DFT results

Compound, Space group, measured, Functional, Remark, Result
monoclinic CuTaF8, "P21/c, no. 14", -, r²SCAN+rVV10, -, maximum local magnetic moment 1.17 μB; saturation magnetization 0.00 T; E(lowest non-FM order) − E(FM) -109 meV per magnetic atom
MgCo2Si4O10F2, C2/m, -, r²SCAN+U+rVV10, the magnetic order is undecided, maximum local magnetic moment 2.63 μB; saturation magnetization 0.31 T; E(lowest non-FM order) − E(FM) 0.0 meV per magnetic atom
UReO6, P4/mmm, -, r²SCAN+rVV10, -, maximum local magnetic moment 0.23 μB; saturation magnetization 0.05 T; absolute spin polarisation at the Fermi level 69 %; E(lowest non-FM order) − E(FM) 5 meV per magnetic atom
tetragonal LaTiO3, "P4/mbm, no. 127", "LaTiO3 (orthorhombic distorted perovskite, Pnma): ordered moment 0.45 μB (for Ti); LaTiO3 (phase not stated): saturation moment per atom 0.0014 μB (polycrystal, 4.2 K, weak ferromagnet, approximate value)", r²SCAN+U, -, maximum local magnetic moment 0.60 μB; saturation magnetization 0.00 T; E(lowest non-FM order) − E(FM) -68.2 meV per magnetic atom
monoclinic V3PdAu2, "C2/m, no. 12", -, r2SCAN, -, maximum local magnetic moment 1.59 μB; saturation magnetization 0.00 T; absolute spin polarisation at the Fermi level 0.00 %
tetragonal NiIrCu, "P4/nmm, no. 129", -, r2SCAN, -, maximum local magnetic moment 0.62 μB; saturation magnetization 0.00 T; absolute spin polarisation at the Fermi level 0.00 %; E(lowest non-FM order) − E(FM) -10 meV per magnetic atom
monoclinic wolframite-type CuWO4, -, CuWO4 (P-1): ordered moment 0.67 μB (for Cu), r²SCAN+U, -, maximum local magnetic moment 0.74 μB; saturation magnetization 0.00 T; E(lowest non-FM order) − E(FM) -9 meV per magnetic atom
WMo2O7, P21/c, -, r²SCAN+rVV10, the magnetic order is undecided, maximum local magnetic moment 0.20 μB; saturation magnetization 0.00 T; absolute spin polarisation at the Fermi level 0.00 %; E(lowest non-FM order) − E(FM) -1 meV per magnetic atom
Cu3VO6, P-1, -, HSE06, the magnetic order is undecided, maximum local magnetic moment 0.73 μB; saturation magnetization 0.00 T
tetragonal Sr2YMnO5, "P-421m, no. 113", -, r²SCAN+U, the magnetic order is undecided, maximum local magnetic moment 3.32 μB; saturation magnetization 0.37 T; absolute spin polarisation at the Fermi level 100 %; E(lowest non-FM order) − E(FM) -1 meV per magnetic atom
rhombohedral Co4RhPt3, "R-3m, no. 166", -, r2SCAN, -, maximum local magnetic moment 2.14 μB; saturation magnetization 1.04 T; absolute spin polarisation at the Fermi level 56 %; E(lowest non-FM order) − E(FM) 110 meV per magnetic atom
rhombohedral CaCu3MnTc3O12, "R-3, no. 148", -, r²SCAN+U, -, maximum local magnetic moment 2.85 μB; saturation magnetization 0.17 T; absolute spin polarisation at the Fermi level 100 %; E(lowest non-FM order) − E(FM) -15 meV per magnetic atom